First-principles data

With SevenNet-0+D3(BJ) (machine-learned potential), we obtain for In2BiSbTe6 (No. 160) (remark: without LO-TO splitting) a highest zone-center phonon frequency of 162 cm-1.

Calculations on Ge2BiGaTe5 (No. 160) (at 3 GPa) with rev-vdW-DF2 yield a lattice constant a of 4.096 Å, a lattice constant c of 50.95 Å, a density of 7.145 g/cm³, a mean distance to the nearest neighbour of 2.873 Å and a mean distance from the Ga site to its 6 nearest neighbours of 2.883 Å.

With SevenNet-0+D3(BJ) (machine-learned potential), we obtain for Zr3HfSe8 (No. 111) a volume of 23.1 Å³/atom.

Calculations on Ge2STe (No. 8) (-2.25% biaxial strain in the (100) plane, other dimensions held) with DFT (LDA) yield a calculated smallest direct gap of 0.269 eV.

Calculations on a freestanding sheet of HfTe2 (hafnium ditelluride) with HSEsol (remark: doubtful: this k-mesh is coarse for a metal) yield a work function of 4.76 eV.

With MEAM (force field), we obtain for Ni3Co3FeMn (No. 115) (-1% biaxial strain in the (001) plane) an energy relative to the unstrained cell of 1.873 meV/atom and a mean in-plane stress, positive in tension of -2.689 GPa.

With DFT (PBE), we obtain for L10 FeNi (No. 123) a density of states within about 0.2 eV of the Fermi level of 0.632 states/eV per atom, a mean Fermi velocity of 4.527 10⁵ m/s, a spin polarisation near the Fermi level of -46.94 % and a largest spin moment on one atom of 2.652 μB. As measured, Fe0.5Ni0.5 (alloy, Fm-3m) has an ordered moment of 2.54 μB (single crystal, for Fe, 300 K, disordered, neutron scattering).

With vdW-DF, we obtain for hcp Zn (P63/mmc) (remark: without LO-TO splitting) a highest zone-center phonon frequency of 227 cm-1. In the lab, it shows a highest zone-centre phonon of 4.57 THz (hcp, 80 K, Γ3+ mode).

Calculations on ZrHf2Se6 (No. 164) (+0.8% biaxial strain in the (0001) plane) with rev-vdW-DF2 yield a volume of 25.7 Å³/atom.

With PET-OMat-S (machine-learned potential), we obtain for AlCuCoTi (No. 99) a lowest optical phonon at the zone centre (negative if imaginary) of 142.7 cm⁻¹.

Calculations on 3R-tungsten disulfide with PET-OMAD-S+D3(BJ) (machine-learned potential) yield a volume of 16.5 Å³/atom. Measurements on it find a volume of 17.74 Å³/atom (diffraction).

Calculations on CdMgTe2 (No. 160) (-3% biaxial strain in the (0001) plane) with DFT (PBEsol) yield a strain normal to the (0001) plane of 2.662 %.

With SevenNet-l3i5 (machine-learned potential), we obtain for NiPdGeSi (No. 6) (+1.8% shear strain between [100] and [010]) an energy relative to the unstrained cell of 0.660 meV/atom and a shear stress of 0.816 GPa.

With r2SCAN+D3(BJ), we obtain for HfSiP2I2 (Pm) (at 0.5 GPa) a lattice constant a of 6.637 Å, a lattice constant b of 3.696 Å, a lattice constant c of 7.053 Å, a density of 5.026 g/cm³, a mean distance to the nearest neighbour of 2.454 Å and a mean distance from the Hf site to its 8 nearest neighbours of 2.821 Å.

Calculations on VTiC2 (No. 166) with DFT (PBE) yield a density of states within about 0.2 eV of the Fermi level of 0.427 states/eV per atom and a mean Fermi velocity of 3.982 10⁵ m/s.

Calculations on NaBiS2 (sodium bismuth sulfide) (No. 166) with DFT (PBEsol) yield a volume of 23.4 Å³/atom.

With rigid-ion Morse (force field), we obtain for Ti3ZrO8 (No. 21) (-1% uniaxial strain along [001]) an energy relative to the unstrained cell of 0.805 meV/atom and a uniaxial stress, positive in tension of -2.187 GPa.

With PET-OMat-S (machine-learned potential), we obtain for akimotoite (magnesium metasilicate) (No. 148) (+1% uniaxial strain along [0001]) a volume of 9.1 Å³/atom. When unstrained MgSiO3 (R-3) is measured, the volume is 8.75 Å³/atom (diffraction).

With DFT (PBEsol), we obtain for ZnCoO2 (No. 156) (spins ferromagnetic) a calculated band gap of 0.00 eV.

Calculations on Ge2AlTaO6 (No. 225) with DFT (PBE) yield a mean electron effective mass of 0.28 m_e.

Calculations on Al3PAs2 (No. 156) with DFT (LDA) yield an elastic constant C13 of 40.04 GPa, an elastic constant C33 of 156.8 GPa, an elastic constant C44 of 39.53 GPa, a Poisson's ratio (Hill average) of 0.261, a Vickers hardness (empirical estimate) of 6.774 GPa and a longitudinal speed of sound in a polycrystal of 6.419 km/s.

With DFT (PBEsol), we obtain for LaFeO3 (lanthanum ferrite) (No. 221) (on the lattice of LaAlO3) a density of states within about 0.2 eV of the Fermi level of 0.489 states/eV per atom, a spin polarisation near the Fermi level of -66.06 % and a largest spin moment on one atom of 2.257 μB. Measurements on unstrained LaFeO3 (orthorhombic perovskite, Pnma) find an ordered moment of 4.6 μB (for Fe).

With DFT (PBEsol), we obtain for LaScO3 (lanthanum scandate) (No. 167) (at 6 GPa) a volume of 12.6 Å³/atom. Measurements on LaScO3 (Pnma) at ambient pressure find a volume of 13.31 Å³/atom (diffraction).

Calculations on Sn2SSe (No. 166) with DFT (PBE) yield a bulk modulus of 51 GPa.

Calculations on RbF (rubidium fluoride) (No. 216) with SevenNet-0 (machine-learned potential) yield a formation energy of -2.56 eV/atom. Experiment gives RbF (Fm-3m) a formation enthalpy of -558 kJ/mol (298 K, thermochemical tables).

With LAK, we obtain for Ga2AlSc2N5 (No. 160) a hole mass (harmonic mean over directions) of 0.776 m_e.

Calculations on Bi2MnCr (No. 58) with DFT (PBEsol) yield a volume of 21.5 Å³/atom.

Calculations on CoPtOSe (No. 160) (-3.6% biaxial strain in the (10-10) plane) with DFT (PBE) yield a volume of 13.9 Å³/atom.

With DFT (PBE), we obtain for In2Ga5As7 (Cm) (Cm order with 33% unlike pairs) a volume of 25.5 Å³/atom.

With DFT (PBE), we obtain for IrAgCu2 (P2/m) a density of states within about 0.2 eV of the Fermi level of 0.755 states/eV per atom and a mean Fermi velocity of 3.773 10⁵ m/s.

With EAM (force field), we obtain for AgAl (No. 123) a volume of 16.8 Å³/atom. As measured, AgAl (R-3m) has a volume of 17.18 Å³/atom (diffraction).

With rev-vdW-DF2, we obtain for alpha-beryllium bromide a lowest optical phonon at the zone centre (negative if imaginary) of 52.28 cm⁻¹.